Computed values

compound & space group & case & functional & remark & result & measured \\
\hline
Ni$_{2}$PCl & P$\bar{4}$m2, tetragonal & +1% (001) biaxial strain & WC & - & E$_{strain}$ 1.195 meV/atom; average of the two in-plane principal stresses (tension taken as positive) 1.425 GPa & - \\
Mo$_{4}$SSe$_{5}$Te$_{2}$ & Pm, monoclinic & ε_[010] = -1.5%, uniaxial & DFT (LDA) & - & electron effective mass m* 0.54 m0 & - \\
Al$_{2}$GaInO$_{6}$ & R3, rhombohedral & - & DFT-PBEsol & - & mean atomic volume 9.8 Å3/atom & - \\
Ag$_{3}$LuBa$_{2}$O$_{6}$ & P4/mmm, tetragonal & - & SevenNet-l3i5 (machine-learned potential) & - & ΔH$_{f}$ -1.56 eV atom⁻¹ & - \\
Bi$_{2}$Sb$_{2}$Te$_{3}$Se$_{3}$ & - & freestanding sheet, biaxially strained in plane by -0.8% & DFT-PBE & - & mean nearest-neighbour distance 2.894 angstrom; vertical distance between the top and bottom atoms 7.738 angstrom; shortest bond length from Sb to its first coordination sphere 2.691 angstrom; longest Sb–X distance (X = first-shell neighbor) 3.360 angstrom & - \\
Bi2Se3 & - & sheet & DFT-r2SCAN & - & electron affinity 5.07 eV & - \\
Ge$_{2}$Bi$_{3}$SbTe$_{8}$ & - & freestanding sheet, biaxially strained in plane by +1.5% & DFT-r2SCAN & - & theoretical energy gap 1.00 eV & - \\
Ge3S2Se & P2/m & - & DFT-PBEsol & - & ΔH$_{f}$ -0.27 eV atom⁻¹ & - \\
In$_{3}$PAs$_{2}$ & P3m1, trigonal & ε_[0001] = -1%, uniaxial & PET-OMat-S (machine-learned potential) & - & softest optical mode frequency at q = 0 (negative if unstable) 38.70 cm-1 & - \\
ZnGeAl & P4mm, tetragonal & - & SevenNet-0 (machine-learned potential) & doubtful: it relaxed to a cell whose proportions differ from the given one's by over 8% & ΔH$_{f}$ 0.14 eV atom⁻¹ & - \\
InGaTe2 & P4/mmm & - & PW91 & without LO-TO splitting & highest-frequency Γ mode without LO–TO splitting 135 cm-1 & - \\
zirconium silicate (ZrSiO$_{4}$) & F$\bar{4}$3m, cubic & - & DFT-r2SCAN & doubtful & orientationally averaged effective hole mass (harmonic average) 2.096 m0 & - \\
Cs6Cl5Br & Cmmm & - & DFT-PBEsol & - & unit cell dimension a 8.196 angstrom; unit-cell edge length b 24.59 angstrom; c-axis lattice parameter 4.097 angstrom; density 4.242 g/cm3; mean nearest-neighbour distance 3.532 angstrom & - \\
scandium niobate (ScNbO$_{4}$) & P$\bar{4}$m2, tetragonal & P = 16 GPa & GW (G0W0 from LDA) & - & theoretical lowest direct band-gap energy E$_{dir}$ 3.479 eV & ScNbO4 (monoclinic wolframite-type, P2/c) at ambient pressure: band gap = 4.8 eV (powder, UV-vis diffuse reflectance) \\
ordered Sc$_{0.5}$In$_{0.5}$N & P3m1, trigonal & - & DFT-PBE & - & C$_{33}$ 162.7 GPa; C$_{44}$ 47.17 GPa; Poisson's ratio from the Hill-averaged bulk and shear moduli 0.335; isotropic aggregate V$_{P}$ 6.165 km/s; transverse acoustic velocity v$_{T}$ in polycrystalline form 3.072 km/s; Debye temperature from elastic constants 413.5 K & - \\
LaBiAl2O6 & Imm2 & - & HSE06@PBE & - & theoretical energy gap 4.81 eV & - \\